VPO₅ in #129, starting from the P4/nmm structure
functional: LAK
ΔHf: -2.48 eV atom⁻¹
lab value: VPO5 (phase not stated): formation enthalpy -1658.5 kJ/mol (298 K)

Ti₂TaAl in #123
functional: HSE06 hybrid DFT
atomic volume: 16.9 Å^3/atom

Sn₄P₅ in #12
functional: DFT (PBEsol)
remark: doubtful
ΔHf: 0.11 eV atom⁻¹

K2TeI6 in R-3
functional: PET-MAD-S 1.6+D3(BJ) (machine-learned potential)
elastic constant C44: 5.17 GPa
νH: 0.345

β-CuCNS in R3m, -3% biaxial strain in the (10-10) plane
functional: DFT-LDA
calculated Eg: 1.73 eV
lab value: CuCNS (β, R3m): optical gap 3.6 eV (p-type, absorption edge at 345 nm, diffuse reflectance)

Ti₃Fe₄Ga in #123, biaxial ε∥ = +1.5%, (001) plane
functional: DFT (PBEsol)
remark: doubtful
N(E) within ~0.2 eV of EF: 0.626 states/eV per atom

Co₃Pd₄Ni in #25, ε_[010] = -0.5%, uniaxial
functional: DFT (PBEsol)
N(E) within ~0.2 eV of EF: 1.171 states/eV per atom
degree of spin polarisation around EF: -76.88 %
maximum atom-resolved spin moment: 1.990 Bohr magnetons
E(ε) − E(0): 0.260 meV atom⁻¹
uniaxial stress (tension positive): -1.411 GPa

KAsS3 in Immm
functional: M06-SX
remark: doubtful
electron effective mass: 1.24 m0

Co₇Pt in #225, biaxial ε∥ = +2%, (001) plane
functional: DFT-LDA
N(E) within ~0.2 eV of EF: 1.252 states/eV per atom
degree of spin polarisation around EF: -67.10 %
maximum atom-resolved spin moment: 1.738 Bohr magnetons

Mg₂HfZrN₄ in #10
functional: DFT (PBEsol)
remark: doubtful
low-frequency dielectric constant: 46.7

LuNi3Si2 in P6/mmm, +1% biaxial strain in the (0001) plane
functional: r2SCAN meta-GGA
N(E) within ~0.2 eV of EF: 0.588 states/eV per atom
E(ε) − E(0): 2.330 meV atom⁻¹
average in-plane normal stress (+ tensile, − compressive): 2.892 GPa

MnRh2Al4 in P4/mmm
functional: vdW-DF2
N(E) within ~0.4 eV of EF: 0.486 states/eV per atom
maximum atom-resolved spin moment: 2.273 Bohr magnetons

CrAu₃ in #221, spiral order, spins rotating in 120° steps
functional: r2SCAN meta-GGA
calculated Eg: 0.00 eV

hcp Nb in #194
functional: HISS
atomic volume: 18.4 Å^3/atom
lab value: Nb (Im-3m): volume 18.56 Å³/atom (diffraction)

BaBiTe2F in C2/m
functional: r2SCAN-L
remark: doubtful: it includes the strain energy of another functional's geometry
ΔHf: -1.73 eV atom⁻¹

Sc3CuO in P4/mbm
functional: DFT (PBEsol)
N(E) within ~0.2 eV of EF: 0.784 states/eV per atom
G_VRH: 66.31 GPa
Young's modulus E in the Hill approximation: 166.4 GPa
elastic constant C11: 207.4 GPa
elastic constant C12: 63.15 GPa
elastic constant C13: 68.26 GPa